| Crystal | Space group | Method | Result | measured |
|---|---|---|---|---|
| CNNaO | R3m, No. 160 | r²SCAN | n$_o$ 1.377; n (E ∥ c) 1.621 | refractive index 1.389 (F5_1 type, at 589 nm, in the basal plane), refractive index 1.627 (F5_1 type, at 589 nm, along c) |
| LaO$_{24}$Y$_{15}$ | C2, No. 5 | r²SCAN | refractive index with the optical electric field at polar angle 57° from the z-axis and azimuthal angle 0° from the x-axis 1.941; refractive index with the optical electric field at polar angle 33° from the z-axis and azimuthal angle 180° from the x-axis 1.943; index of refraction for b-polarized light 1.943 | - |
| C$_{12}$H$_{18}$BaN$_8$O$_{10}$ | C2, No. 5 | r²SCAN | refractive index with the optical electric field at polar angle 44° from the z-axis and azimuthal angle 180° from the x-axis 1.560; index of refraction for b-polarized light 1.621; refractive index with the optical electric field at polar angle 46° from the z-axis and azimuthal angle 0° from the x-axis 1.686 | - |
| AsFMg$_2$O$_4$ | Cc, No. 9 | r²SCAN | refractive index with the optical electric field at polar angle 89° from the z-axis and azimuthal angle 180° from the x-axis 1.618; index of refraction for b-polarized light 1.620; refractive index with the optical electric field at polar angle 1° from the z-axis and azimuthal angle 0° from the x-axis 1.646 | - |
| Ge$_2$La$_6$S$_{14}$Zn | P3, No. 143 | r²SCAN | n$_o$ 2.553; n (E ∥ c) 2.562 | - |
| Al$_2$O$_{10}$Rb$_2$Si$_3$ | Fdd2, No. 43 | r²SCAN | refractive index for polarisation parallel to the a-axis 1.514; index of refraction for b-polarized light 1.519; n (E ∥ c) 1.530 | - |
| KPrS$_4$Si | P2$_1$, No. 4 | r²SCAN | refractive index with the optical electric field at polar angle 3° from the z-axis and azimuthal angle 0° from the x-axis 1.943; index of refraction for b-polarized light 2.147; refractive index with the optical electric field at polar angle 87° from the z-axis and azimuthal angle 180° from the x-axis 2.199 | - |
| As$_2$Sr$_2$Zn | Cmc2$_1$, No. 36 | r²SCAN | refractive index for polarisation parallel to the a-axis 3.035; index of refraction for b-polarized light 2.967; n (E ∥ c) 3.025 | - |
| AgBiSeS | P63mc | r2SCAN and r2SCAN+rVV10 | n$_o$ 3.805; n (E ∥ c) 3.051 | - |
| BeMgTe$_2$ | I-42d, No. 122 | r²SCAN | n$_o$ 2.447; n (E ∥ c) 2.431 | - |
| dravite (Al$_6$B$_3$H$_4$Mg$_3$NaO$_{31}$Si$_6$) | - | r²SCAN | n$_o$ 1.627; n (E ∥ c) 1.606 | refractive index 1.65 (dravite, at 589 nm, in the basal plane), refractive index 1.628 (dravite, at 589 nm, along c) |
| O$_6$WY$_2$ | P2$_1$2$_1$2$_1$, No. 19 | r²SCAN | refractive index for polarisation parallel to the a-axis 2.097; index of refraction for b-polarized light 2.063; n (E ∥ c) 2.064 | - |
| HfO$_4$Zr | I4$_1$md, No. 109 | r²SCAN | n$_o$ 2.253; n (E ∥ c) 2.133 | - |
| Cd5(BO3)3F | Cm | r²SCAN | refractive index with the optical electric field at polar angle 21° from the z-axis and azimuthal angle 180° from the x-axis 1.810; index of refraction for b-polarized light 1.856; refractive index with the optical electric field at polar angle 69° from the z-axis and azimuthal angle 0° from the x-axis 1.884 | - |
| AgIn4GaSe8 | P-42m | r²SCAN | n$_o$ 2.681; n (E ∥ c) 2.676 | - |
| 4H-SZn | P6$_3$mc, No. 186 | r²SCAN | n$_o$ 2.322; n (E ∥ c) 2.334 | SZn (phase not stated): refractive index 2.378 (at 589 nm, along c); SZn (wurtzite, P63mc): refractive index 2.25 (at 5000 nm, in the basal plane) |
| CuInSe2 | I-42m | r²SCAN | n$_o$ 2.628; n (E ∥ c) 2.649 | CuInSe2 (I-42d): refractive index 2.95 (at 1378 nm, along c, spectroscopic ellipsometry); CuInSe2 (chalcopyrite, I-42d): refractive index 2.937 (single crystal, at 1378 nm, in the basal plane, 300 K, spectroscopic ellipsometry) |
| GaInTe$_3$ | Cc, No. 9 | r2SCAN and r2SCAN+rVV10 | index of refraction for b-polarized light 3.024; refractive index with the optical electric field at polar angle 73° from the z-axis and azimuthal angle 180° from the x-axis 3.077; refractive index with the optical electric field at polar angle 17° from the z-axis and azimuthal angle 0° from the x-axis 3.196 | - |
| S$_3$SeSn$_4$ | Pm, No. 6 | r2SCAN and r2SCAN+rVV10 | refractive index with the optical electric field at polar angle 88° from the z-axis and azimuthal angle 0° from the x-axis 3.495; refractive index with the optical electric field at polar angle 2° from the z-axis and azimuthal angle 180° from the x-axis 3.623; index of refraction for b-polarized light 3.753 | - |
| C$_5$H$_4$MgN$_2$O$_5$ | P2$_1$, No. 4 | r2SCAN and r2SCAN+rVV10 | index of refraction for b-polarized light 1.500; refractive index with the optical electric field at polar angle 17° from the z-axis and azimuthal angle 0° from the x-axis 1.663; refractive index with the optical electric field at polar angle 73° from the z-axis and azimuthal angle 180° from the x-axis 1.760 | - |
| AlO$_4$P | P6$_3$mc, No. 186 | r²SCAN | n$_o$ 1.396; n (E ∥ c) 1.398 | AlO4P (P3121): refractive index 1.5116 (at 2000 nm, along c, minimum deviation in a prism); AlO4P (berlinite, P3121): refractive index 1.524 (at 589 nm, in the basal plane) |
| YAl2N3 | Cmc21 | r²SCAN | refractive index for polarisation parallel to the a-axis 2.265; index of refraction for b-polarized light 2.237; n (E ∥ c) 2.241 | - |
| In$_2$S$_3$ | Cmc2$_1$, No. 36 | r²SCAN | refractive index for polarisation parallel to the a-axis 2.550; index of refraction for b-polarized light 2.318; n (E ∥ c) 2.615 | In2S3 (γ, P-3m1): refractive index 3.06 (300 K, As-doped) |
| CaGeO$_6$Se | P312, No. 149 | r²SCAN | n$_o$ 1.900; n (E ∥ c) 1.726 | - |
| BiInO$_3$ | R3c, No. 161 | r²SCAN | n$_o$ 2.335; n (E ∥ c) 2.256 | - |
| CuGaSTe | Cc, No. 9 | r²SCAN | refractive index with the optical electric field at polar angle 68° from the z-axis and azimuthal angle 0° from the x-axis 3.094; index of refraction for b-polarized light 3.106; refractive index with the optical electric field at polar angle 22° from the z-axis and azimuthal angle 180° from the x-axis 3.156 | - |
| In3GaO6 | Cmc21 | r²SCAN | refractive index for polarisation parallel to the a-axis 2.105; index of refraction for b-polarized light 2.086; n (E ∥ c) 2.127 | - |
| ferroelectric H$_2$O$_4$PRb | Fdd2, No. 43 | r²SCAN | refractive index for polarisation parallel to the a-axis 1.498; index of refraction for b-polarized light 1.511; n (E ∥ c) 1.478 | H2O4PRb (I-42d): refractive index 1.5106 (single crystal, at 532.1 nm, in the basal plane), refractive index 1.5106 (at 300 nm, along c) |
| AlCu$_2$LaS$_4$ | I222, No. 23 | r²SCAN | refractive index for polarisation parallel to the a-axis 2.834; index of refraction for b-polarized light 2.875; n (E ∥ c) 2.720 | - |
| GeKLaS$_4$ | P2$_1$, No. 4 | r2SCAN and r2SCAN+rVV10 | refractive index with the optical electric field at polar angle 3° from the z-axis and azimuthal angle 0° from the x-axis 1.960; index of refraction for b-polarized light 2.192; refractive index with the optical electric field at polar angle 87° from the z-axis and azimuthal angle 180° from the x-axis 2.232 | - |
| CaAg2GeS4 | I222 | r²SCAN | refractive index for polarisation parallel to the a-axis 2.610; index of refraction for b-polarized light 2.342; n (E ∥ c) 2.553 | - |
| AsGaGeSe | P3m1, No. 156 | r²SCAN | n$_o$ 3.155; n (E ∥ c) 2.739 | - |